First-principles data

r2SCAN+rVV10 with HSE06 band edges predicts that single-layer zirconium diselenide supported on Ta2Se (remark: this method failed a lab check: a barrier's change between two contacts, against spectra) has an Ec − EF at the interface of 0.205 eV and an EF − Ev at the interface of 0.837 eV.

r2SCAN+rVV10 gives hexagonal magnesium (10-11) grown on NaCl-type holmium nitride (100) (remark: this method failed a lab check: work of separation) a work of separation of 1.19 J/m2.

r2SCAN+rVV10 gives hexagonal InGaO3 (0001) grown on hexagonal zinc oxide (0001)B, coincidence cell 2 a work of separation of 1.47 J/m2 and a shortest interatomic distance across the interface of 1.85 Å.

r2SCAN+rVV10 gives the baddeleyite-structured zirconia (001)/molybdenum (110) interface (remark: this method failed a lab check: a work of adhesion's change between two substrates) a work of separation of 2.24 J/m2, an effective work of adhesion min(W_sep, 2γ_metal) of 2.24 J/m2 and an angle of contact of 110 deg.

HSE06+SOC predicts that the Si0.6875Ge0.21875Sn0.09375/Si1−xGex (x = 0.5) interface grown on Ge(001) has a conduction-band offset (second layer minus the first layer) of 0.0319 eV, a valence-band offset (first layer minus the second layer) of -0.0630 eV, a calculated bandgap of the first layer of 0.699 eV and a calculated bandgap of the second layer of 0.668 eV.

r2SCAN+rVV10 gives the SrO-terminated strontium titanate (001)/silver (001) interface an interlayer distance at the interface of 2.65 Å.

r2SCAN predicts that a film of OsSb on amorphous zirconia (remark: a learned potential made the glass) has a work function of the separated electrode of 4.40 eV and an unrelaxed work of separation of 0.152 J/m2.

r2SCAN+rVV10 with HSE06 band edges predicts that P63/mmc MoSe2(0001) on Imma Ca3GeO(110) has a valence-band offset (film minus the substrate) of -1.22 eV and a conduction-band offset (film minus the substrate) of -0.430 eV.

r2SCAN+rVV10 predicts that tetragonal CaC2 (I4/mmm, tetragonal) has an average volume per atom of 15.7 Å^3/atom. When CaC2 (P-1) is measured, the volume is 16.32 Å³/atom (diffraction).

r2SCAN+rVV10 with HSE06 band edges gives trigonal selenium (10-10) on a chalcopyrite CuBS2 (103) substrate a valence-band offset (film minus the substrate) of 0.0777 eV and a conduction-band offset (film minus the substrate) of -1.08 eV.

HSE06+SOC predicts that the In0.1875Al0.125Ga0.6875As/In0.25Ga0.75As0.125P0.875 interface grown on GaAs(001) has a conduction-band offset (second layer minus the first layer) of 0.299 eV, a valence-band offset (first layer minus the second layer) of 0.351 eV, a calculated bandgap of the first layer of 1.23 eV and a calculated bandgap of the second layer of 1.88 eV.

r2SCAN+rVV10 predicts that tetragonal dimolybdenum boride (001) grown on antifluorite potassium telluride (110) has a shortest interatomic distance across the interface of 2.85 Å and an interfacial dipole energy of 3.04 eV.